Computed values

At the r²SCAN level, GeMgSe₄Zn (space group I-4, tetragonal) shows a mean high-frequency relative permittivity of 6.217 and a directionally averaged long-wavelength refractive index of 2.493. According to MACE-MPA-0 (machine-learned potential), the indium tin lead antimonide In₃SnPb₂Sb₃ (space group R3, rhombohedral) has a V/N of 31.5 Å³/atom. According to MACE-MPA-0 (machine-learned potential), InO₄P (space group I-4, tetragonal) (remark: without LO-TO splitting) has a maximum zone-center phonon frequency (no LO-TO splitting) of 970 cm^-1. According to r²SCAN, K2PdH2 (space group I4/mmm) has an electron band mass of 0.34 m_e. At the r2SCAN+rVV10 level, CaLa2CrO6 (space group R-3) shows a maximum local spin moment of 2.037 μ_B. At the HSE06 level, RhIr2Al4 (space group R-3m) shows a theoretical band gap of 0.00 eV. According to r²SCAN, the Nb-Pd-Au compound Nb₆PdAu (space group Pm-3, cubic) has a longitudinal acoustic velocity (polycrystalline average) of 5.371 km/s, a transverse elastic wave velocity in the polycrystal of 2.691 km/s and a ΘD (elastic) of 346.1 K. At the optB88-vdW level, the copper ruthenium bromide Cu₂RuBr₆ (space group R-3, rhombohedral) shows a magnetic moment of 0.23 μB/atom. At the r²SCAN level, CCaN₂ (space group R-3m, rhombohedral) (remark: doubtful: two programs disagree under PBEsol) shows a mean κ_lat (T = 300 K) of 15.97 W/(m·K), a phonon thermal conductivity perpendicular to the c-axis at 300 K of 16.44 W/(m·K), a c-axis lattice thermal conductivity at 300 K of 15.02 W/(m·K) and an average κL at 300 K (isotopically pure) of 16.20 W/(m·K). At the PET-MAD-S 1.6 (machine-learned potential) level, the Sc-Li-Al compound Sc₃LiAl₂ (space group P4/mmm, tetragonal) shows a lowest zone-center optical phonon frequency (negative if imaginary) of 123.8 cm^-1. According to r2SCAN+rVV10, Nb₃Se₂Te₄ (space group P3m1, trigonal) (remark: without LO-TO splitting) has a maximum zone-center phonon frequency (no LO-TO splitting) of 273 cm^-1. At the PET-OMAD-S (machine-learned potential) level, B₃InP₃Sb (space group R3m, rhombohedral) shows a lowest zone-center optical phonon frequency (negative if imaginary) of 54.96 cm^-1. According to PBEsol, the Ti-Mo-Co compound Ti₅MoCo₄ (space group P4/mmm, tetragonal) has a density of electronic states g(E) within roughly 0.2 eV on either side of the Fermi level of 1.008 states/eV per atom, a Hill-averaged shear modulus GH of 49.33 GPa, an E_Hill of 136.3 GPa, an elastic stiffness c11 of 246.9 GPa, an elastic stiffness c12 of 200.8 GPa and an elastic stiffness c13 of 127.3 GPa. According to rVV10, the Co-Ni-Ag compound Co₂Ni₃Ag (space group P4/mmm, tetragonal) (-0.75% isotropic strain within the (001) plane) has a magnetic moment of 0.85 μB/atom. According to HSE06, the magnesium tin bismuth arsenide MgSn₂BiAs (space group Cmc2₁, orthorhombic) has a theoretical band gap of 0.00 eV. According to r²SCAN, B2 RhAl (space group Pm-3m) (-2% biaxial strain in the (111) plane) has a V/N of 12.9 Å³/atom. According to PET-OMAD-S (machine-learned potential), the Ba-Pt-Zn-In compound BaPtZnIn (space group R3m, rhombohedral) (uniaxial strain ∥ [0001]: -0.75%) has a V/N of 25.6 Å³/atom. At the AM05 level, the Hf-Mn-Ru compound HfMnRu₂ (space group P4/mmm, tetragonal) (remark: doubtful: it includes the strain energy of another functional's geometry) shows an enthalpy of formation of -0.28 eV atom⁻¹. At the HSE06 level, cristobalite-type AlO₄P (space group I-4, tetragonal) (+2.25% uniaxial deformation along [100], cell otherwise fixed) shows a distance from P to its farthest first-shell neighbor of 1.521 Å. At the PET-OMAD-S (machine-learned potential) level, the zinc lead tin telluride ZnPb₃Sn₂Te₆ (space group C2/m, monoclinic) shows an enthalpy of formation of -0.29 eV atom⁻¹. According to rVV10, β-Br₃Ti (external pressure of 1 GPa) has a V/N of 26.6 Å³/atom. In experiments on Br3Ti (R-3) at ambient pressure, the volume is 28.21 Å³/atom (diffraction). According to PBEsol, the barium cadmium selenide BaCd₃Se₄ (space group P6₃/mmc, hexagonal) has a V/N of 24.8 Å³/atom. At the LDA level, the cesium sodium indium iodide Cs₂NaInI₄ (space group P2/m, monoclinic) (+2% isotropic strain within the (001) plane) shows a V/N of 43.6 Å³/atom. At the optB88-vdW level, Al₂PoS₄ (space group I4/m, tetragonal) shows a hole eff. mass (directional harmonic avg.) of 0.807 m_e, a Hill-averaged shear modulus GH of 23.79 GPa, an E_Hill of 56.50 GPa, an elastic stiffness c11 of 60.29 GPa, an elastic stiffness c12 of 0.86 GPa and an elastic stiffness c13 of 15.52 GPa.